{"compound": "delafossite CuGaO2", "space_group": "R-3m", "method": "HSE06", "net magnetic moment μ [μB/atom]": 0.0}
{"compound": "FeRuP8", "space_group": "P-1", "method": "r2SCAN", "D_calc [g/cm³]": 4.51, "crystal binding energy relative to isolated atoms [eV per atom]": 4.20}
{"compound": "Ni2Be", "space_group": "I4/mcm", "method": "r2SCAN", "bulk modulus B0 [GPa]": 202}
{"compound": "HBO2", "space_group": "Cc", "method": "r²SCAN, of the electrons alone, at long wavelengths", "birefringence Δn": 0.079, "refr. index": 1.655, "experiment": "HBO2 (P-43n): refractive index = 1.618 (at 589 nm)"}
{"compound": "Ba2SrWO6", "space_group": "P21/c", "method": "HSE06", "enthalpy of formation [eV per atom]": -2.8}
{"compound": "CsRb2GaOS2(11-1) surface", "space_group": "P21/c", "method": "r2SCAN", "ionization potential (IP) [eV]": 3.6}
{"compound": "Sc6HfTa2C6N3", "space_group": "C2/m", "method": "r2SCAN", "cell volume per atom [Å³ per atom]": 12}
{"compound": "CaHgO2", "space_group": "Cmcm", "method": "r²SCAN0", "static dielectric constant": 6}
{"compound": "wurtzite HgSe", "system": "NM calculation", "method": "HSE06+D3", "cell volume per atom [Å³ per atom]": 28, "experiment": "HgSe (F-43m): volume = 27.98 Å³/atom (diffraction)"}
{"compound": "NiMnO2", "space_group": "R-3m", "system": "temperature: 300, grain: 20", "method": "Boltzmann equation in the hybrid HSE06", "remark": "without scattering by spins", "mean phonon thermal conductivity at 300 K from Boltzmann transport with the HSE06 hybrid functional [W/(m K)]": 16.48, "κL along the lowest-κ direction at 300 K (HSE06, BTE) [W/(m K)]": 15.78, "max-to-min anisotropy ratio of the phonon thermal conductivity at 300 K from HSE06 BTE calculations": 1.13, "isotropically averaged κph for 20 nm grains at 300 K at the HSE06 level [W/(m K)]": 6.5}
{"compound": "Y3Au3Bi4", "space_group": "I-43d", "system": "carriers: holes", "method": "PBEsol, with the gap widened to HSE06's", "electronic part of the relative permittivity after widening the bandgap to that of HSE06": 32.3, "static dielectric constant with the band gap corrected to the HSE06 value": 40.1}
{"compound": "Rb2GeSbS4I", "space_group": "P21", "method": "HSE06", "theoretical E_gap [eV]": 2.7}